First-principles data

vacancy-ordered double perovskite cesium tellurium chloride(111), 12.1 Å film by HSE06@PBE → ionisation energy 6.56 eV
MnNiTi₂O₆ (space group #146), Cu substitutional on Ni (Cu_Ni), 1 in 4 by r2SCAN+rVV10 → net magnetic moment of the simulation cell (spin only) 13 μB, largest local spin magnetic moment μ_spin 3.968 μB
KAgIn₂S₄ (space group #82), Cl substitutional on S (Cl_S), 6.25% Cl by DFT (PBE) → a 6.664 Å, lattice parameter c 10.19 Å, ⟨dNN⟩ (dopant site, 3-fold coordination) 2.817 Å, volume change per atom 0.935 %
HfSnSi₂O₈ (space group #119) by MACE-MPA-0 (machine-learned potential) → C44 85.29 GPa, Poisson's ratio (Voigt–Reuss–Hill average) 0.307, speed of sound (longitudinal, polycrystalline) 7.338 km/s, aggregate shear-wave velocity VS 3.873 km/s, elastic Debye temperature θD 579.8 K
hafnium disulfide (HfS₂) (space group #194) by PBE+D3(BJ) (remark: doubtful) → density of states within about 0.2 eV of the Fermi energy 0.098 states/eV per atom
NaCl-type tin selenide(001), 14.9 Å film by hybrid DFT (HSE06) → calculated lowest direct bandgap 0.366 eV; vs experiment: bulk SnSe (Pnma): smallest direct gap 1.3 eV
PtCu₄ (space group #71), neutral antisite Pt on the Cu sublattice (Pt_Cu) (next to 8 Cu and 4 Pt), 35-atom cell by DFT (r2SCAN) → density of states within about 0.4 eV of the Fermi energy 0.367 states/eV per atom
YAuGe (space group #36), Zr substitutional on Y (Zr_Y), 1 in 8 by DFT (PBE) → substitution energy 1.35 eV
Sn₃PbS₄ (space group #221) by DFT (PBEsol) → mass density 5.971 g/cm3, ⟨dNN⟩ 2.886 Å, a 5.772 Å, average distance d_avg from Pb to the 6 nearest atoms 2.886 Å, average distance d_avg from Sn to the 6 nearest atoms 2.886 Å
SnGe₃Si₈ (space group #156), neutral Ge vacancy defect (Vac_Ge) (site 1 of 3), 36-atom cell, from the pure elements by DFT (LDA) (remark: doubtful: it includes the strain energy of another functional's geometry) → formation enthalpy 3.86 eV
Na3LiS4 (space group P-6m2) by PBE+D3(BJ) → calculated lowest direct bandgap 1.183 eV
trichromium silicide (Cr₃Si) (space group #225), (110) surface, 4.0 Å film by DFT (r2SCAN) (remark: doubtful) → electron work function 4.71 eV; vs experiment: Cr3Si (phase not stated): work function 3.23 eV (1400 K, thermionic emission)
ScRuP (space group #189), neutral P vacancy defect (Vac_P) (next to 3 Ru and 6 Sc), 27-atom cell by DFT (PBE) → average nearest-neighbor outward relaxation at the defect site 0.001 Å, largest displacement magnitude among host-lattice atoms 0.192 Å
NiMg (space group Pm-3m), (110) surface, 10.6 Å film by r2SCAN+rVV10 (remark: doubtful: it includes the strain energy of another functional's geometry) → specific surface energy 1.54 J/m2
SrSnMoO₆(11-20) (space group #149), 10.7 Å film by HSE06@PBE → calculated lowest direct bandgap 3.488 eV
Ti2CN (space group R-3m), (10-10) surface, 3.5 Å film by DFT (r2SCAN) → density of states within about 0.2 eV of the Fermi energy 0.325 states/eV per atom
ScInN₂(11-20) (space group #156), 7.1 Å film by DFT (r2SCAN) → ⟨dNN⟩ 2.060 Å, distance between the top and bottom atomic planes of the slab 5.420 Å, minimum distance between any two atoms 2.010 Å
InAlO₃ (space group #12), neutral antisite Al on the In sublattice (Al_In), 30-atom cell, from the pure elements by DFT (PBEsol) → formation enthalpy -3.17 eV
Ge₂Si₅ (space group #8), neutral Si vacancy defect (Vac_Si) (site 6 of 10), 42-atom cell by DFT (PBEsol) → average nearest-neighbor outward relaxation at the defect site -0.427 Å, largest displacement magnitude among host-lattice atoms 0.681 Å
GaAl₄P₅ (space group #119) by DFT (PBE) → B0 82 GPa
ZrTiO4 (space group Pmc21), (110) surface, 3.6 Å film by DFT (PBE) → calculated lowest direct bandgap 3.636 eV; vs experiment: bulk ZrTiO4 (alloy, Pbcn): band gap 3.65 eV (diffuse reflectance at room temperature)
orthorhombic germanium monosulfide (space group #62), free-standing 2D crystal, 1 layer by rev-vdW-DF2 → ΔHf -0.27 eV per atom
Zn₄S₃Te (space group #156) by Stillinger-Weber (force field) → isotropic shear modulus μ (Hill approximation) 35.94 GPa, VRH-averaged elastic modulus E 96.97 GPa, C11 188.6 GPa, C12 97.24 GPa, C13 71.78 GPa, C33 131.8 GPa
W₂SeTe₃ (space group #12) by DFT (PBEsol) → electron band mass 0.44 mₑ
Al₅InP₃As₃ (space group #8) by DFT (PBEsol) → average volume per atom 22.4 Å³/atom
MgAu₂TiGe₂(11-20) (space group #160), 8.6 Å film by DFT (PBEsol) → specific surface energy 1.37 J/m2
D03 TaW₃(110), 4.5 Å film by DFT (PBE) → electron work function 4.65 eV
indium monoselenide (InSe), free-standing 2D crystal by PBE0@PBE → E_vac − E_CBM 3.66 eV
Mo₃Sn(0001) (space group #194), 9.3 Å film by PET-OMat-S (machine-learned potential) → specific surface energy 1.54 J/m2
Ta2NbC3 (space group P-3m1), (10-10) surface, 10.9 Å film by DFT (PBE) → density of states within about 0.2 eV of the Fermi energy 0.401 states/eV per atom
Cd₄ZnSe₃S₂ (space group #8) by DFT (PBEsol) → mass density 5.345 g/cm3, ⟨dNN⟩ 2.487 Å, a 13.83 Å, unit cell dimension b 4.133 Å, lattice parameter c 10.21 Å, lattice angle β of the conventional cell 119.7 degrees
YNbN₂S(11-20) (space group #187), 5.5 Å film by DFT (PBEsol) → E_vac − E_CBM 4.33 eV